First-principles data

crystal & space group & system & theory & remark & result & lab value \\
\hline
KRhSe2 & R-3m & +2% strain applied along the [0001] axis & mBJ & - & calculated smallest direct gap 1.736 eV & - \\
ordered ZnSiAs1.5Sb0.5 & C2 & - & LDA & - & calculated band gap 0.70 eV & - \\
CsCl-type iron monoaluminide & - & (111) biaxial strain, ε = +1.6% & PBEsol & - & net moment 0.35 μB/atom & - \\
barium fluoride (BaF2) & P4/nmm & - & PBEsol & - & volume 17.7 Å³/atom & BaF2 (Fm-3m): volume = 19.86 Å³/atom (diffraction) \\
Cs2GeCl2At2 & I4/mmm & - & PET-MAD-S 1.6 (machine-learned potential) & - & elastic constant C44 2.00 GPa; Poisson's ratio (Hill average) 0.318 & - \\
TiCu2Zn & P4/mmm & keeping the MnCu2Zn lattice & r2SCAN & - & calculated band gap 0.00 eV & - \\
cubic aluminum nitride & F-43m & 3 GPa & HSE06 & - & calculated band gap 4.59 eV & AlN (zinc blende, F-43m) at ambient pressure: band gap = 5.34 eV (indirect) \\
Ru8Ge & I4/mmm & - & PET-OMat-S (machine-learned potential) & - & lowest optical phonon at the zone centre (negative if imaginary) 119.2 cm⁻¹ & - \\
PdNi6Au3Sn2 & P-3m1 & - & PBEsol & - & lattice constant a 4.269 Å; lattice constant c 10.50 Å; density 12.89 g/cm³; mean distance to the nearest neighbour 2.582 Å & - \\
VFe2Pt2 & C2/m & - & r2SCAN-L & doubtful & net moment 0.89 μB/atom & - \\
CsAgGeF6 & P312 & - & PBEsol & - & density 4.000 g/cm³; mean distance to the nearest neighbour 2.018 Å; lattice constant a 5.877 Å; lattice constant c 5.932 Å; mean distance from the Ag site to its 6 nearest neighbours 2.439 Å & - \\
W3Si2 & P4/mbm & -1% biaxial strain in the (001) plane & r2SCAN & - & lattice constant a 6.498 Å; lattice constant c 3.354 Å; density 14.25 g/cm³; mean distance to the nearest neighbour 2.494 Å; shortest distance from W to its first shell of neighbours 2.525 Å; longest distance from W to its first shell of neighbours 2.551 Å & - \\
K2Ga2As3 & P21/c & +2.25% strain applied along the [100] axis & HSE06 & - & calculated band gap 1.73 eV & - \\
CH3Cl3Sn & Pnma & at 1 GPa & vdW-DF-cx & - & calculated smallest direct gap 3.860 eV & - \\
Ti3VO8 & Immm & (100) biaxial strain, ε = -1.5% & PBEsol & - & density of states within about 0.4 eV of the Fermi level 0.299 states/eV per atom; spin polarisation near the Fermi level 81.40 %; largest spin moment on one atom 0.844 μB; energy relative to the unstrained cell 5.874 meV/atom; mean in-plane stress, positive in tension -5.871 GPa & - \\
ReNiSn & P-43m & at 5 GPa & MS0 & - & net moment 0.12 μB/atom & - \\
Na2Ta2Se3S & P3m1 & - & HSE06 & - & calculated smallest direct gap 1.529 eV; hole mass (harmonic mean over directions) 0.605 m_e & - \\
Ni2CuIn & P4/mmm & - & r2SCAN & - & density 9.476 g/cm³; mean distance to the nearest neighbour 2.605 Å; lattice constant a 3.830 Å; lattice constant c 3.533 Å; mean distance from the In site to its 12 nearest neighbours 2.640 Å & - \\
Cs3TaO2S2 & Imm2 & - & PBEsol & - & energy of formation -1.77 eV/atom & - \\
L12 ZrIr3 & Pm-3m & - & r2SCAN & - & volume 15.5 Å³/atom & volume = 15.29 Å³/atom (diffraction) \\
CoAu4Mg3 & I4/mmm & - & r2SCAN & - & energy of formation -0.36 eV/atom & - \\
Cr3In & Pm-3n & - & PBEsol & - & energy of formation 0.40 eV/atom & - \\
LuMn2Sn2 & I4/mmm & - & r2SCAN & not the ground state & density of states within about 0.2 eV of the Fermi level 0.461 states/eV per atom; spin polarisation near the Fermi level -54.01 %; largest spin moment on one atom 3.942 μB & - \\
ζ-dimanganese nitride & Pbcn & - & HSE06 & doubtful: it relaxed to a cell whose proportions differ from the given one's by over 8% & net moment 3.00 μB/atom & - \\